DFT results

1. BiInSe3, nanosheet: GGA-PBEsol (remark: doubtful) ionization energy 5.72 eV
2. rhombohedral Al2InGaO6 (space group R3, No. 146): GGA-PBEsol (remark: doubtful) harmonic average of the effective mass of holes over crystal directions 1.924 m_0
3. Ba2ZrTiO6 (space group P4mm), +3% biaxial strain in the (001) plane: rigid-ion Morse (force field) (remark: doubtful) volume per atom 14.3 Å^3/atom
4. trigonal ScGaAlN3 (space group P3m1, No. 156): GGA-PBEsol electron effective mass 0.45 m_0
5. 6H-SiC, +1.6% biaxial strain parallel to (0001): GW (G0W0@PBE) calculated lowest direct bandgap 4.035 eV; vs expt.: unstrained SiC (cubic, F-43m): smallest direct gap = 6.0 eV (300 K)
6. hexagonal TaW3S8 (space group P-6m2, No. 187): r²SCAN electronic DOS in a window of about ±0.4 eV centered on the Fermi energy 0.171 states/eV per atom
7. tetragonal Pt5InAs (space group P4/mmm, No. 123): AM05 electronic DOS in a window of about ±0.2 eV centered on the Fermi energy 0.156 states/eV per atom
8. SbAsSe2Te, nanosheet: r²SCAN calculated lowest direct bandgap 1.116 eV
9. CdO (space group F-43m): LDA volume per atom 15.8 Å^3/atom; vs expt.: CdO (Fm-3m): volume = 12.94 Å³/atom (diffraction)
10. In2GaS3, nanosheet: GGA-PBE ionization energy 6.20 eV
11. rhombohedral AgTiS2 (space group R3m, No. 160): revPBE volume per atom 18.3 Å^3/atom
12. monoclinic Pt2AuAg (space group P2/m, No. 10), +0.75% biaxial strain parallel to (001): GGA-PBEsol lattice parameter along the a axis 4.869 Å, unit-cell edge length b 2.806 Å, lattice parameter c 4.923 Å, density ρ 18.19 g/cm^3, mean NN distance 2.806 Å, distance from gold to the closest atom in its first coordination shell 2.806 Å
13. rhombohedral YSc3InN5 (space group R3m, No. 160): GGA-PBEsol calculated lowest direct bandgap 1.215 eV
14. trigonal In3Al3N4P2 (space group P3m1, No. 156): MACE-MPA-0 (machine-learned potential) volume per atom 16.0 Å^3/atom
15. zinc-blende ZnSe (space group F-43m, No. 216): GGA-PBE volume per atom 23.5 Å^3/atom; vs expt.: volume = 22.55 Å³/atom (diffraction)
16. trigonal AuAlS2 (space group P-3m1, No. 164): LAK (remark: doubtful) harmonic average of the effective mass of holes over crystal directions 0.637 m_0
17. orthorhombic CaTiO3 (space group Imma, No. 74): GGA-PBE (remark: doubtful) harmonic average of the effective mass of holes over crystal directions 1.974 m_0
18. cubic SrCaDySbO6 (space group F-43m, No. 216): GGA-PBE volume per atom 14.6 Å^3/atom
19. cubic BaSnO3 (space group Pm-3m, No. 221): PW91 (remark: without LO-TO splitting) highest-frequency Γ mode without LO–TO splitting 572 cm-1; vs expt.: highest zone-centre phonon = 723 cm⁻¹ (cubic perovskite, single crystal, LO3 mode, flux-grown, far-IR spectroscopy)
20. B1 ScN: HSE calculated Eg 0.93 eV; vs expt.: band gap = 0.9 eV
21. ε-FeSi: r²SCAN+rVV10 volume per atom 10.6 Å^3/atom
22. ZnSO4 (space group I-4): HSE06@PBE calculated Eg 6.66 eV
23. WMoN2 (space group P63/mmc), -1.5% biaxial strain in the (0001) plane: PET-MAD-S 1.6 (machine-learned potential) volume per atom 9.9 Å^3/atom
24. triclinic LiGaMo2O8 (space group P-1, No. 2): GGA-PBEsol electron effective mass 3.65 m_0
25. monoclinic PdBrCl (space group Cc, No. 9), under uniaxial strain of -1% in the [100] direction: rev-vdW-DF2 electron effective mass 0.64 m_0
26. trigonal PbSi7C8 (space group P3m1, No. 156): GGA-PBEsol volume per atom 11.2 Å^3/atom
27. tetragonal ordered MgS0.5Se0.5 (space group P-4m2, No. 115), under uniaxial strain of -0.5% in the [110] direction: CHGNet 0.3.0 (machine-learned potential) volume per atom 25.1 Å^3/atom
28. tetragonal CaZn2Ge2 (space group P4/nmm, No. 129): GGA-PBEsol lattice parameter along the a axis 4.226 Å, lattice parameter c 10.55 Å, density ρ 5.572 g/cm^3, mean NN distance 2.626 Å
29. CdBr2, nanosheet, in the CdCl2 lattice: GGA-PBEsol ionization energy 6.88 eV
30. hexagonal MgCo6P4 (space group P-6m2, No. 187): PET-OMat-S (machine-learned potential) volume per atom 11.4 Å^3/atom; vs expt.: volume = 11.62 Å³/atom (diffraction)
31. orthorhombic K2MnNiF7 (space group Imma, No. 74): r²SCAN net magnetic moment μ 0.18 μ_B/atom
32. B2PN (space group P-4m2): LDA calculated Eg 0.35 eV